First-principles data

CH5NO2 (Pc), at 4 GPa by PBEsol+D3(BJ) => computed smallest direct gap 3.994 eV
NiAl2 (Fm-3m) by HSE12+SOC => density of states within about 0.2 eV of the Fermi level 0.320 states/eV per atom, mean Fermi velocity 12.25 10⁵ m/s
ordered CdS0.5Se0.25Te0.25 (R3m) by Stillinger-Weber (force field) => lowest optical phonon at the zone centre (negative if imaginary) 47.29 cm⁻¹
SnS2 (R-3m), +0.8% biaxial strain in the (0001) plane by HSE06+D3(BJ) => volume 22 Å³ per atom
RuMo (Pmmn) by r²SCAN => volume 15 Å³ per atom
Ni2In2Te (P-6m2) by PET-OMat-S (machine-learned potential) => elastic constant C44 8.53 GPa, Poisson's ratio (Hill average) 0.390, longitudinal speed of sound in a polycrystal 3.636 km/s, transverse speed of sound in a polycrystal 1.544 km/s, elastic Debye temperature 189.6 K
HfSi4C5 (P3m1) by GFN1-xTB (tight binding) (remark: doubtful: the cell is unstable against strain in DFT) => elastic constant C44 8.41 GPa, Poisson's ratio (Hill average) 0.373
Sn4HfSe9Te (P3m1) by optB88-vdW => formation energy -0.5 eV per atom
HfPbO3 (R-3) by GLLB-SC => computed band gap 5.2 eV [experiment: HfPbO3 (perovskite, Pbam): band gap = 3.4 eV (optical measurement)]
Ga3Ag (P4/mmm) by r²SCAN => density of states within about 0.2 eV of the Fermi level 0.318 states/eV per atom, elastic constant C11 88.38 GPa, elastic constant C12 61.92 GPa, elastic constant C13 53.72 GPa, elastic constant C33 109.7 GPa, elastic constant C44 -0.11 GPa
In3BAsSb3 (Pm) by PBEsol => volume 28 Å³ per atom
MnFr2I2Cl4 (I4/mmm), -0.5% biaxial strain in the (001) plane by r²SCAN => largest spin moment on one atom 3.221 μB, energy relative to the unstrained cell 0.003 meV/atom, mean in-plane stress, positive in tension -0.020 GPa
Mn3Pt (P4mm) by PBEsol (remark: not the ground state) => net magnetic moment 0.0 μB per atom
Ga3Co4Ge (P4/mmm), +0.5% uniaxial strain along [110] by HSE06 => computed band gap 0.0 eV
ordered Cs1.5Rb0.5NiO2 (Amm2) by r²SCAN+rVV10 => volume 25 Å³ per atom
ordered Mg0.2Hg0.8Se0.8Te0.2 (I-4m2), +2.4% biaxial strain in the (001) plane by PET-OMat-S (machine-learned potential) => volume 32 Å³ per atom
MgZnSSe (P63mc) by HSE06 => computed band gap 3.1 eV
ordered In0.75Ga0.25N (R3m) by LAK (remark: doubtful: it includes the strain energy of another functional's geometry) => formation energy -0.2 eV per atom
NiPdGe (P4/nmm) by AM05 => volume 13 Å³ per atom
Cu2BeSiSe4 (I-42m) by PET-OMAD-S (machine-learned potential) => volume 19 Å³ per atom
Zn3Pd (P63/mmc) by r²SCAN+SOC => formation energy -0.3 eV per atom
AlGa2N2As (P3m1) by PBEsol (remark: without LO-TO splitting) => highest zone-center phonon frequency 682 cm⁻¹
ZnHgCd4Te6 (P3m1) by GLLB-SC => computed smallest direct gap 0.721 eV
AgCNS (R3m), +1% uniaxial strain along [1-100] by r²SCAN+SOC => energy relative to the unstrained cell 0.056 meV/atom, uniaxial stress, positive in tension 0.081 GPa
AuSbSe2 (R-3m) by vdW-DF-C09 => computed smallest direct gap 1.187 eV
Sc2S3 (C2/m) by PBEsol => volume 21 Å³ per atom
Zr6NiIn2 (P-62m) by SevenNet-l3i5 (machine-learned potential) => shear modulus (Hill average) 23.47 GPa, Young's modulus (Hill average) 65.00 GPa, elastic constant C11 122.2 GPa, elastic constant C12 83.82 GPa, elastic constant C13 79.31 GPa, elastic constant C33 115.0 GPa
Nb2Ti2N3 (C2/m) by WC => density of states within about 0.2 eV of the Fermi level 0.482 states/eV per atom
SrAl2O4 (C2), -1.5% biaxial strain in the (010) plane by PBEsol => static dielectric constant 13
NaLiCoSnO4 (P2/m) by optB86b-vdW (remark: doubtful: it includes the strain energy of another functional's geometry) => formation energy -1.6 eV per atom
TiSi4C5 (Cm) by PET-OMat-S (machine-learned potential) (remark: without LO-TO splitting) => highest zone-center phonon frequency 946 cm⁻¹
chalcopyrite GaAgSe2 by PET-OMAD-S (machine-learned potential) => shear modulus (Hill average) 15.14 GPa, Young's modulus (Hill average) 41.70 GPa, elastic constant C11 73.37 GPa, elastic constant C12 52.80 GPa, elastic constant C13 48.85 GPa, elastic constant C33 65.51 GPa [experiment: C11 = 80.1 GPa (inelastic neutron scattering), C12 = 51.6 GPa (inelastic neutron scattering), C13 = 52.6 GPa (inelastic neutron scattering), C33 = 70.7 GPa (inelastic neutron scattering)]